Calculated properties

GGA-PBEsol predicts that GaP has a volume of 20.1 Å³/atom. Experimentally, GaP (F-43m) has a volume of 20.24 Å³/atom (diffraction).
HSE06 hybrid DFT gives ZrCl3 (P63/mcm) a calculated least direct gap of 1.25 eV.
r²SCAN0 gives CuMnO2 (C2/m) an elastic constant C33 of 427 GPa, an elastic constant C44 of 26.6 GPa and an elastic constant C66 of 53.3 GPa.
vdW-DF-cx gives InF3 (R-3c) a lattice constant a of 5.272 Å and a lattice constant c of 14.675 Å. As measured, it has a = 5.41, c = 14.377 Å (diffraction).
BEEF-vdW predicts that AlO(OH) (Pmn21) has a bulk modulus of 132 GPa. In experiments on it, the bulk modulus is 152 GPa (powder, static compression).
r2SCAN meta-GGA predicts that C15 HfMo2 has a lattice constant a of 7.552 Å. When it is measured, a = 7.56 Å (C15 Cu2Mg type).
vdW-DF-cx gives Pd a bulk modulus of 196 GPa. Measurements on it find a bulk modulus of 190.9 GPa (fcc).
HSE06+D3 gives Au a volume of 16.7 Å³/atom. When it is measured, the volume is 16.96 Å³/atom (diffraction).
HSEsol gives Zn2MoO4(TeO3) (P21) a volume of 13.9 Å³/atom. When it is measured, the volume is 14.14 Å³/atom (293 K, diffraction).
HSE06+D3 predicts that La3LuSe6 (Pnnm) has a calculated band gap of 0.84 eV. When La3LuSe6 (Pnnm) is measured, the band gap is 1.26 eV (powder, diffuse reflectance).
r²SCAN0 gives HfAu3 (Pmmn) a volume of 17.8 Å³/atom.
GGA-PBE predicts that U3Si (I4/mcm) has a spin moment of U of 0.00 μB.
HSEsol predicts that alpha-CaB4O7 has a calculated band gap of 7.54 eV.
r²SCAN, Reuss's bound, as under hydrostatic pressure gives O3-LiCoO2 a bulk modulus of 158 GPa. In the lab, it shows a bulk modulus of 149.2 GPa.
r²SCAN+D3 predicts that scheelite-type BaMoO4 (I41/a) has an elastic constant C33 of 88.2 GPa, an elastic constant C44 of 29.6 GPa and an elastic constant C66 of 36.2 GPa.
BEEF-vdW gives cubic BAs (F-43m) a bulk modulus of 128 GPa. Experimentally, it has a bulk modulus of 148 GPa (zinc blende).
r2SCAN meta-GGA gives Ca2N (R-3m) an isotropic shear modulus of 16.0 GPa, an isotropic Young's modulus of 41.9 GPa, an isotropic Poisson's ratio of 0.309, an elastic constant C12 of 29.2 GPa, an elastic constant C13 of 5.4 GPa and an elastic constant C33 of 58.1 GPa.
diffusion Monte Carlo gives SrB4O7 (Pmn21) (structure relaxed at the r²SCAN level) a cohesive energy of 6.67 eV per atom.
revPBE+D3 predicts that NiAs-type PtSn (P63/mmc) has a formation energy of -0.53 eV/atom. Experimentally, PtSn (P63/mmc) has a formation enthalpy of -117 kJ/mol (give or take 0.022, at 298 K, by direct calorimetry).
AM05 gives tetragonal LaC2 a lattice constant a of 3.896 Å and a lattice constant c of 6.531 Å. As measured, it has a = 3.94, c = 6.572 Å (body-centred tetragonal).
rVV10 gives tolbachite (CuCl2) a formation energy of -0.70 eV/atom. In experiments on it, the formation enthalpy is -51.6 kcal/mol (298 K).
RPA predicts that NbAu2 (P6/mmm) (structure relaxed at the r²SCAN level) has a formation energy of -0.16 eV/atom.
vdW-DF3-opt2 gives K2EuGeSe5 (P21/c) a formation energy of -1.06 eV/atom.
HSEsol predicts that Na2O2 (P-62m) has a lattice constant a of 6.121 Å and a lattice constant c of 4.403 Å. Measurements on it find a = 6.22, c = 4.47 Å.